DFT (r2SCAN) run on ordered Na0.75Li2.25As (#221) (remark: without LO-TO splitting) finished: highest optical phonon frequency at Γ = 425 cm-1
DFT (r2SCAN) run on K2Ca(CO3)2 (R-3m) (remark: without LO-TO splitting) finished: highest optical phonon frequency at Γ = 1432 cm-1; vs measured: highest zone-centre phonon 1401 cm⁻¹ (Raman spectroscopy)
DFT (r2SCAN) run on F6 K1 Rb1 Si1 (#216) (remark: without LO-TO splitting) finished: highest optical phonon frequency at Γ = 728 cm-1
DFT (r2SCAN) run on TiGeO4 (P21/c) (remark: without LO-TO splitting) finished: highest optical phonon frequency at Γ = 822 cm-1
DFT (r2SCAN) run on Na3 O4 V1 (#215) (remark: without LO-TO splitting) finished: highest optical phonon frequency at Γ = 832 cm-1
r2SCAN+rVV10 run on Ag1 Br2 Cs1 (#63) (remark: without LO-TO splitting) finished: highest optical phonon frequency at Γ = 156 cm-1
DFT (r2SCAN) run on Cs1 Li1 Pb2 Te3 (#160) (remark: without LO-TO splitting) finished: highest optical phonon frequency at Γ = 320 cm-1
r2SCAN+rVV10 run on Cu1 La1 Te2 (#156) (remark: without LO-TO splitting) finished: highest optical phonon frequency at Γ = 163 cm-1